First-principles data

## Zr6PtBi2 (space group No. 189)
DFT-r2SCAN results
density of electronic states g(E) within roughly 0.4 eV on either side of the Fermi level: 0.670 states/eV per atom
Γ-point frequency of the computational cell's topmost phonon branch: 214.2 1/cm

## wurtzite MgSe (space group P63mc), -2.4% biaxial strain in the (10-10) plane
PET-MAD-S 1.6 (machine-learned potential) results
cell volume per atom: 25.8 Å^3/atom

## Ba2CaH6 (space group No. 225)
DFT-r2SCAN results
cell volume per atom: 17.1 Å^3/atom

## BaSiP2O8 (space group C2/m), at 1.5 GPa
DFT-r2SCAN results
lowest optical phonon frequency at Γ (imaginary shown as negative): 91.20 1/cm
mean electronic dielectric constant ε_∞: 2.746
n_avg (long-wavelength limit, mean over directions): 1.657

## Al3BN4 (space group P-43m), -0.5% biaxial strain in the (110) plane
DFT-PBEsol results
lowest optical phonon frequency at Γ (imaginary shown as negative): 330.7 1/cm
mean electronic dielectric constant ε_∞: 4.881
n_avg (long-wavelength limit, mean over directions): 2.209

## SmLa2O4Br (space group P4/mmm)
MACE-MPA-0 (machine-learned potential) results
bulk elastic modulus: 55 GPa

## TiNbNi2Zn2 (space group No. 164)
DFT-HSE06 results
ΔH_f: -0.25 eV/atom

## LiInTe2 (space group R-3m)
PET-MAD-S 1.6 (machine-learned potential) results
lowest optical phonon frequency at Γ (imaginary shown as negative): 52.83 1/cm

## RbNa2TaSe4 (space group No. 121), P = 4 GPa
DFT-PBEsol results
cell volume per atom: 26.5 Å^3/atom

## Ca2CdCuGa6 (space group No. 21)
DFT-HSE06 results
computed band gap: 0.00 eV

## ordered In0.25Al0.75P0.75As0.25 (space group No. 156), constrained to the InGa3P3As lattice
DFT-PBEsol results
lowest optical phonon frequency at Γ (imaginary shown as negative): 52.94 1/cm

## Cd3FeCu2O6 (space group C2/m)
DFT (LDA) results
density of electronic states g(E) within roughly 0.4 eV on either side of the Fermi level: 0.314 states/eV per atom
near-E_F spin polarization: -54.96 %
maximum spin magnetic moment on a single atom: 2.622 μ_B

## La3As2 (space group No. 12)
r2SCAN+D3(BJ)-ATM results
cell volume per atom: 33.5 Å^3/atom

## LiCuGa2Se4 (space group No. 82), uniaxially strained by +1.5% along [110], zero transverse strain
DFT-r2SCAN results
remark: doubtful
mean electronic dielectric constant ε_∞: 7.135
n_avg (long-wavelength limit, mean over directions): 2.671

## Cd3TeS2 (space group No. 5)
Stillinger-Weber (force field) results
remark: doubtful
lowest optical phonon frequency at Γ (imaginary shown as negative): 34.42 1/cm

## Ti2MoPd3Ge3 (space group No. 38)
PET-OMAD-S (machine-learned potential) results
remark: without LO-TO splitting
maximum zone-center phonon frequency (no LO-TO splitting): 270 1/cm

## wurtzite magnesium telluride (space group No. 186), uniaxially strained by -3% along [11-20], zero transverse strain
BLYP results
total energy per atom referenced to zero strain: 5.421 meV/atom
longitudinal stress in uniaxial tension (+) or compression (−): -1.604 GPa

## tetragonal scheelite BVO, -1% uniaxial deformation along [001]
evGW0@r2SCAN results
computed band gap: 3.75 eV

## mercurous nitrite (space group No. 14)
rVV10 results
lowest optical phonon frequency at Γ (imaginary shown as negative): 25.46 1/cm

## NaBa2TaO5 (space group No. 71)
DFT-r2SCAN results
remark: doubtful
hole effective mass (harmonic mean over directions): 4.950 m₀

## Rb2HfIBr5 (space group I4mm)
DFT (LDA) results
mean electronic dielectric constant ε_∞: 3.583
n_avg (long-wavelength limit, mean over directions): 1.893
linear birefringence (e-ray index minus o-ray index): 0.038

## AgSnGaF6 (space group No. 143), +3% biaxial strain parallel to (0001)
BEEF-vdW results
cell volume per atom: 16.6 Å^3/atom

## Ti10CdIn (space group C2/m)
PET-OMat-S (machine-learned potential) results
polycrystalline transverse sound velocity: 2.537 km s⁻¹
Debye temperature Θ_D from the average sound velocity: 323.9 K

## stannite Ag2CdSnSe4
DFT-r2SCAN results
cell parameter a: 6.013 Å
lattice parameter c: 12.41 Å
crystal density: 5.646 g cm⁻³
nearest-neighbor distance averaged over all atoms: 2.599 Å
experimental value: Ag2CdSnSe4 (orthorhombic, Cmc21): density = 5.821 g/cm³ (calculated from X-ray lattice parameters)

## BaNa2Y (space group No. 123)
rMS-RPBEl results
remark: doubtful
average v_F: 2.247 10⁵ m/s

## AuPd2Zn (space group No. 123)
rMS-RPBEl results
remark: doubtful
average v_F: 4.815 10⁵ m/s

## ordered In0.625Al0.375Sb (space group No. 8)
DFT-PBEsol results
polycrystalline transverse sound velocity: 2.127 km s⁻¹
Debye temperature Θ_D from the average sound velocity: 221.4 K

## AuCu I, +2% uniaxial deformation along [110]
EAM (force field) results
remark: doubtful: it relaxed to a cell whose proportions differ from the given one's by over 8%
cell volume per atom: 14.4 Å^3/atom
experimental value: unstrained AuCu (P4/mmm): volume = 14.39 Å³/atom (diffraction)

## ZrAuIn2 (space group No. 123)
DFT-PBEsol results
bulk elastic modulus: 112 GPa

## TaAg2Al3 (space group No. 99)
DFT-HSE06 results
density of electronic states g(E) within roughly 0.2 eV on either side of the Fermi level: 0.382 states/eV per atom

## Ag2SnGeBr6 (space group R3)
PBEsol+D3(BJ) results
effective mass of electrons: 1.07 m₀

## HgAl4As4Se (space group R3m)
PET-OMat-S (machine-learned potential) results
bulk elastic modulus: 62 GPa